With TPSSh, we obtain for monoclinic VGaO4 [P2/c, monoclinic] (on the lattice of InVO4) a calculated electronic band gap of 2.47 eV.
Calculations on rhombohedral CuAlRu2 [R-3m, rhombohedral] (on the lattice of Ru2NiCu) with r²SCAN yield a softest optical mode frequency at q = 0 (negative if unstable) of 79.91 cm^-1.
Calculations on tetragonal SnCdBeSiP4 [I-4, tetragonal] with r²SCAN yield a length of lattice vector a of 5.468 Å, a unit cell dimension c of 11.10 Å, a crystallographic density D_x of 3.923 g/cm³ and a mean NN distance of 2.316 Å.
With MACE-MPA-0 (machine-learned potential), we obtain for HfSnO4 [Pnc2] an E_form of -2.73 eV per atom.
With HSE06, we obtain for monoclinic BiScK2Te4 [P2/m, monoclinic] an atomic volume of 34.9 Å^3/atom.
Calculations on α-PtTi (+1% biaxial strain in the (001) plane) with GGA-PBEsol yield a calculated electronic band gap of 0.00 eV.
Calculations on gamma-InSe with r2SCAN+D3(BJ) yield a calculated electronic band gap of 0.82 eV. When it is measured, the band gap is 1.25 eV (γ, single crystal, 298 K, PL peak energy, exfoliated multilayer flake about 20 nm thick, photoluminescence).
With GGA-PBEsol, we obtain for tetragonal Rb2CsTeF [P4/mmm, tetragonal] a K_0 of 20 GPa.
Calculations on orthorhombic PdCo4 [Immm, orthorhombic] with EAM (force field) yield a softest optical mode frequency at q = 0 (negative if unstable) of 92.66 cm^-1.
With r²SCAN, we obtain for orthorhombic Zn3Se2Te [Pmm2, orthorhombic] an average electron effective mass of 0.12 m_0.
With rVV10, we obtain for trigonal SnPb5S5Te [P3m1, trigonal] an E_form of -0.56 eV per atom.
With r²SCAN, we obtain for hexagonal Al2SrO4 [P6_322, hexagonal] a calculated electronic band gap of 4.11 eV. Experimentally, Al2SrO4 (P21) has an optical gap of 6.5 eV (onset of fundamental absorption in VUV spectra).
Calculations on trigonal La4Sb2S3 [P-3m1, trigonal] with rVV10 yield an average electron effective mass of 0.61 m_0.
With HSE06, we obtain for tetragonal AgMgP [P4/nmm, tetragonal] a modulus of rigidity (Hill average) of 37.68 GPa, a Hill-averaged Young's modulus of 98.21 GPa, a C11 of 139.8 GPa, a C12 of 38.34 GPa, a C13 of 65.04 GPa and a C33 of 134.9 GPa.
With PBEsol+DMFT, we obtain for rhombohedral Mn6MgSe5Te2 [R3m, rhombohedral] (remark: not the ground state) a maximum long-time d-shell magnetic moment in the paramagnetic phase of 4.831 μ_B and a max. d-shell μ_inst of 4.848 μ_B.
With PET-MAD-S 1.6 (machine-learned potential), we obtain for HfTiAl2 [P4/mmm] (+1.5% shear strain between [001] and [110]) (remark: without LO-TO splitting) a highest optical phonon frequency at Γ of 318 cm^-1.
Calculations on tetragonal BiVTi2 [P4/mmm, tetragonal] with r²SCAN yield a crystallographic density D_x of 8.325 g/cm³, a mean NN distance of 2.783 Å, a length of lattice vector a of 3.453 Å, a unit cell dimension c of 5.951 Å and a ⟨d_NN⟩ (V site, 10-fold coordination) of 2.828 Å.
Calculations on tetragonal InSb [P4/nmm, tetragonal] with BEEF-vdW yield an atomic volume of 30.6 Å^3/atom. As measured, InSb (F-43m) has a volume of 33.98 Å³/atom (diffraction).
Calculations on hexagonal Cu4Sc3Si2 [P-62m, hexagonal] (on the lattice of Sc3Zn4Si2) with GGA-PBEsol yield a calculated electronic band gap of 0.00 eV.
With r²SCAN, we obtain for MgCeSn [I4/mmm] an E_form of -0.59 eV per atom.
Calculations on BaCaF2 [R-3m] (+1.6% uniaxial strain along [11-20], other dimensions held) with SevenNet-l3i5+D3(BJ) (machine-learned potential) (remark: without LO-TO splitting) yield a highest optical phonon frequency at Γ of 300 cm^-1.
Calculations on monoclinic In2Ag2S3Se [C2, monoclinic] with MS0 yield a calculated electronic band gap of 0.69 eV.
Calculations on monoclinic Mo10TiTa [C2/m, monoclinic] with r2SCAN+SOC yield an atomic volume of 15.8 Å^3/atom.
Calculations on Cs2TeBr4I2 [I4/mmm] with r2SCAN+rVV10 yield an atomic volume of 38.7 Å^3/atom.